Cr3GaO in Pm-3m, pressurized to 5 GPa by PBEsol => DOS near EF (about ±0.2 eV) 0.932 states/eV per atom
PdNiGe2 in Pmn2_1, uniaxial [001] strain of +4.5% by PBEsol => maximum first-shell Ni–neighbour separation r_max 2.951 Å, average transverse strain -1.582 %
open-framework Si (Si24) in Cmcm by AM05 => K0 82 GPa; vs expt.: bulk modulus = 91 GPa (powder, synchrotron X-ray diffraction in a diamond anvil cell)
beta-InSe in P63/mmc by PBE+D3(BJ) => theoretical Eg 0.37 eV; vs expt.: band gap = 1.27 eV (300 K, optical absorption)
Y2Al5GaN8 in P4/mmm by PBEsol => formation energy -1.03 eV/atom
rocksalt calcia in Fm-3m by PBE+D3(BJ) (remark: without LO-TO splitting) => ω_max(Γ) 287 cm^-1; vs expt.: highest zone-centre phonon = 295 cm⁻¹ (infrared dielectric response)
Gd5CoTl3 in P6_3/mcm by PBE+U => largest local spin magnetic moment μ_spin 7.050 μB
MoReS4, 2D sheet by RPBE => DOS near EF (about ±0.2 eV) 0.595 states/eV per atom